Crystal  Space group  Case  experimental value  Theory  Remark  Result
rhombohedral LaCuGe2  R-3m  -  -  r2SCAN  -  formation energy -0.51 eV/atom
cubic Zr2CrAu  Fm-3m  -  -  r2SCAN  doubtful: a missing or small moment may come from starting with too little spin, or none  formation energy -0.02 eV/atom
4H-SiC  P63mc  -  SiC (R3m): volume 10.36 Å³/atom (diffraction)  PET-OMat-S (machine-learned potential)  -  volume 10.5 Å³/atom
anatase TiO2  -  +1% biaxial strain in the (100) plane  -  r2SCAN  -  energy relative to the unstrained cell 1.988 meV/atom; mean in-plane stress, positive in tension 3.014 GPa